{"compound": "PtGa4", "space_group": "Ccce", "method": "PET-MAD-S 1.6 (machine-learned potential)", "remark": "doubtful: it relaxed to a cell whose proportions differ from the given one's by over 8%", "B0 [GPa]": 84}
{"compound": "tetragonal CuSe3", "space_group": "No. 123", "method": "PBE+D4", "B0 [GPa]": 54}
{"compound": "rhombohedral MnSnO3", "space_group": "No. 161", "method": "PET-OMat-S (machine-learned potential)", "B0 [GPa]": 152, "observed": "MnSnO3 (perovskite structure, Pnma): bulk modulus 196 GPa (powder, isothermal, zero-pressure value from 7-20 GPa data, derivative assumed 4, static compression)"}
{"compound": "simple cubic Se", "space_group": "No. 221", "system": "external pressure of 4.5 GPa", "method": "SevenNet-0 (machine-learned potential)", "B0 [GPa]": 104, "observed": "Se (P3121) at ambient pressure: bulk modulus 8.3 GPa (298 K)"}
{"compound": "willemite-II Si3N4", "method": "BLYP", "B0 [GPa]": 232, "observed": "Si3N4 (β, P63/m): bulk modulus 234 GPa"}
{"compound": "rhombohedral LiPd4HgAl2", "space_group": "No. 166", "method": "PET-OMat-S (machine-learned potential)", "B0 [GPa]": 108}
{"compound": "tetragonal HfTaC2", "space_group": "No. 123", "system": "lattice parameters set to VTaC2 values", "method": "DFT (PBEsol)", "B0 [GPa]": 514}
{"compound": "CSi2O6", "space_group": "C2", "method": "vdW-DF-C09", "B0 [GPa]": 96}
{"compound": "NbWSSe3", "space_group": "P3m1", "method": "GFN1-xTB (tight binding)", "B0 [GPa]": 52}
{"compound": "Sr3BPO3", "space_group": "P63/mmc", "system": "on the lattice of Ba3BPO3", "method": "DFT (PBEsol)", "B0 [GPa]": 31}
{"compound": "HfNbCN", "space_group": "P4/mmm", "method": "rev-vdW-DF2", "B0 [GPa]": 292}
{"compound": "cubic CdSe", "space_group": "No. 216", "system": "lattice parameters set to CdS values", "method": "PET-OMat-S (machine-learned potential)", "B0 [GPa]": 81, "observed": "unstrained CdSe (P63mc): bulk modulus 53 GPa"}
{"compound": "cubic GeS", "space_group": "No. 225", "method": "DFT (PBEsol)", "B0 [GPa]": 72, "observed": "GeS (alpha-SnS type, Pnma): bulk modulus 40.7 GPa"}
{"compound": "L12 NbCo3", "method": "DFT (r2SCAN)", "B0 [GPa]": 257}
{"compound": "orthorhombic MgAgCu", "space_group": "No. 74", "method": "PET-MAD-S 1.6 (machine-learned potential)", "B0 [GPa]": 84}
{"compound": "AlB2-type MgB2", "space_group": "P6/mmm", "method": "DFT (r2SCAN)", "B0 [GPa]": 153, "observed": "bulk modulus 143.9 GPa (ceramic, resonant ultrasound spectroscopy)"}